DFT results

crystal	space group	case	method	remark	result	experiment
orthorhombic Ta6VC7	Immm, orthorhombic	-	DFT (PBEsol)	-	volume 10.7 Å³/atom	-
hexagonal MoReS4	P-6m2, hexagonal	at 1.5 gigapascals	r2SCAN+rVV10	-	density of states within about 0.2 eV of the Fermi level 0.511 states/eV per atom	-
rhombohedral LuCuO2	R-3m, rhombohedral	at 1.5 gigapascals	mBJ	-	calculated band gap 2.63 eV	-
tetragonal BaMn2As2	I4/mmm, tetragonal	+3% biaxial strain parallel to (110)	r2SCAN meta-GGA	-	calculated smallest direct gap 0.544 eV	-
MoCoAl4	R-3m	-	EAM (force field)	doubtful: it relaxed to a cell whose proportions differ from the given one's by over 8%	lowest optical phonon at the zone centre (negative if imaginary) 96.31 cm⁻¹	-
tetragonal Fe5Co4Ni	P4/mmm, tetragonal	-	DFT-LDA	-	calculated band gap 0.00 eV	-
cubic Al3InN4	Pm-3m, cubic	at 3 gigapascals	DFT-LDA	doubtful	hole mass (harmonic mean over directions) 0.405 m_e	-
monoclinic GeSi6C	Pm, monoclinic	+2% biaxial strain parallel to (010)	DFT-LDA	doubtful	density of states within about 0.2 eV of the Fermi level 0.106 states/eV per atom	-
tetragonal CaCo2B2O6	I4cm, tetragonal	-	r2SCAN meta-GGA	-	magnetic moment 0.01 μB/atom	-
hexagonal GaN	P63/mmc, hexagonal	-	DFT-LDA	-	hole mass (harmonic mean over directions) 1.575 m_e	GaN (wurtzite, P63mc): hole mass = 0.8 m_e (approximate)
Ge4WSnO8	P2/m	-	RPBE	doubtful: it includes the strain energy of another functional's geometry	formation energy -1.13 eV/atom	-
zinc-blende AgI	-	-	DFT-LDA	-	volume 32.2 Å³/atom	volume = 34.31 Å³/atom (diffraction)
Ti2Si3C3Sn2	P3m1	-	DFT (PBEsol)	-	magnetic moment 0.08 μB/atom	-
rhombohedral AlGa4P3As2	R3m, rhombohedral	-	DFT (PBEsol)	-	volume 21.2 Å³/atom	-
zinc-blende CdSe	F-43m, cubic	-	PET-OMat-S+D3(BJ) (machine-learned potential)	-	volume 28.7 Å³/atom	CdSe (P63mc): volume = 28.05 Å³/atom (diffraction)
trigonal WMoN2	P-3m1, trigonal	-1% biaxial strain parallel to (0001)	SevenNet-l3i5 (machine-learned potential)	-	volume 10.2 Å³/atom	-